DFT results

* CuZn [R$\bar{3}$m], +2.25% equibiaxial strain in (0001): DFT (PBE) average volume per atom 13 A^3/atom [experiment: unstrained CuZn (Pm-3m): volume = 12.77 Å³/atom (diffraction)]
* CsCuCl3 [C2221]: MACE-MPA-0 (machine-learned potential) average volume per atom 30 A^3/atom [experiment: CsCuCl3 (P6122): volume = 26.94 Å³/atom (diffraction)]
* B2 AuCd: BLYP average volume per atom 20 A^3/atom [experiment: volume = 18.30 Å³/atom (diffraction)]
* ScTaC$_{2}$ [R$\bar{3}$m], +1.6% equibiaxial strain in (0001): DFT (PBE) average volume per atom 12 A^3/atom
* PdAg$_{3}$Sn$_{4}$ [P2/m]: vdW-DF2 average volume per atom 27 A^3/atom
* MnFePtNi [Pmmm], +3% equibiaxial strain in (010): DFT (PBEsol) (remark: not the ground state) average volume per atom 12 A^3/atom
* MgHg$_{2}$PbS$_{4}$ [P3m1]: MACE-MPA-0+D3(BJ) (machine-learned potential) average volume per atom 27 A^3/atom
* tellurium-I: DFT-LDA average volume per atom 32 A^3/atom [experiment: volume = 33.77 Å³/atom (diffraction)]
* TiWGa$_{6}$ [C2/m]: SevenNet-l3i5 (machine-learned potential) (remark: doubtful: it relaxed to a cell whose proportions differ from the given one's by over 8%) average volume per atom 16 A^3/atom
* ZrSe$_{2}$ (zirconium(IV) selenide) [P2$_{1}$/c]: PET-OMat-S (machine-learned potential) average volume per atom 24 A^3/atom
* Pb$_{3}$HfZr$_{2}$O$_{9}$ [Cmmm]: MACE-MPA-0 (machine-learned potential) average volume per atom 15 A^3/atom
* Ta$_{2}$O$_{5}$ (tantalum(V) oxide) [Cmmm]: DFT (PBEsol) average volume per atom 14 A^3/atom [experiment: Ta2O5 (Pmmm): volume = 12.73 Å³/atom (diffraction)]
* ε-titanium dihydride [I4/mmm]: PET-OMat-S (machine-learned potential) average volume per atom 7 A^3/atom [experiment: volume = 7.25 Å³/atom (diffraction)]
* WMoAl10 [P312]: EAM (force field) average volume per atom 17 A^3/atom
* K2NiF4-type barium orthoplumbate, under an applied pressure of 20 GPa: DFT (PBE) average volume per atom 16 A^3/atom [experiment: Ba2PbO4 (I4/mmm) at ambient pressure: volume = 17.44 Å³/atom (diffraction)]
* HfZr$_{2}$TiO$_{8}$ [C222]: DFT (PBEsol) average volume per atom 13 A^3/atom